Computed values

## hexagonal LuPdIn in P-62m, +1% biaxial strain in the (0001) plane
PBE results
density of states within about 0.2 eV of the Fermi level: 0.632 states/eV per atom

## tetragonal CoNiSi4 in P4/mmm
PBE results
computed band gap: 0.0 eV

## 2H-YCuO2, at 3 GPa
PBE results
remark: without LO-TO splitting
highest zone-center phonon: 721 cm⁻¹

## tetragonal B2NAs in P-4m2, +1% biaxial strain in the (110) plane
PBEsol results
energy relative to the unstrained cell: 2.503 meV/atom
mean in-plane stress, positive in tension: 4.381 GPa

## monoclinic Y2GaInN4 in Cm
PBE results
hole mass (harmonic mean over directions): 0.588 m_e

## cubic TiCrCo4 in F-43m, -2.25% biaxial strain in the (001) plane, other dimensions held
PBE results
density of states within about 0.2 eV of the Fermi level: 1.378 states/eV per atom
spin polarisation near the Fermi level: -16.96 %
largest spin moment on one atom: 2.182 μB
energy relative to the unstrained cell: 14.55 meV/atom
mean in-plane stress, positive in tension: -9.242 GPa

## tetragonal CaSrTi2O6 in P4mm
MACE-MPA-0+D3(BJ) (machine-learned potential) results
volume: 12 Å³ per atom

## tetragonal Fe5Pt3Ni2 in P4/mmm, at 5 GPa
TPSS results
density of states within about 0.2 eV of the Fermi level: 0.626 states/eV per atom
spin polarisation near the Fermi level: -49.22 %
largest spin moment on one atom: 2.932 μB

## rhombohedral In7As6Sb in R3m
GFN1-xTB (tight binding) results
volume: 29 Å³ per atom

## SbBN2 in P-3m1, +3% uniaxial strain along [0001]
rev-vdW-DF2 results
lattice constant a: 2.861 Å
lattice constant c: 16.32 Å
density: 4.611 g/cm³
mean distance to the nearest neighbour: 1.843 Å
shortest distance from B to its first shell of neighbours: 1.652 Å
longest distance from B to its first shell of neighbours: 1.652 Å

## rhombohedral Lu2WTe6 in R-3, at 1.5 GPa
PBE results
density of states within about 0.2 eV of the Fermi level: 0.601 states/eV per atom

## h-ScN
PBE results
remark: doubtful
static dielectric constant: 35
experimental value: ScN (Fm-3m): static permittivity 29.5 (film, spectroscopic ellipsometry)

## rhombohedral Li2MnV3O8 in R3m
MACE-MPA-0 (machine-learned potential) results
elastic constant C44: 18.83 GPa
Poisson's ratio (Hill average): 0.377
longitudinal speed of sound in a polycrystal: 6.793 km/s
transverse speed of sound in a polycrystal: 3.021 km/s
elastic Debye temperature: 455.3 K

## rhombohedral LiAgNb2O6 in R3, +2.4% biaxial strain in the (0001) plane
HSE06@PBE results
computed smallest direct gap: 4.561 eV

## tetragonal RbI3 in I4/mmm
PET-MAD-S 1.6 (machine-learned potential) results
remark: without LO-TO splitting
highest zone-center phonon: 128 cm⁻¹

## rhombohedral Sc2InGaO6 in R3, -1.5% uniaxial strain along [1-100]
r2SCAN results
lowest optical phonon at the zone centre (negative if imaginary): 154.5 cm⁻¹
mean electronic relative permittivity: 4.311
long-wavelength refractive index (mean over directions): 2.076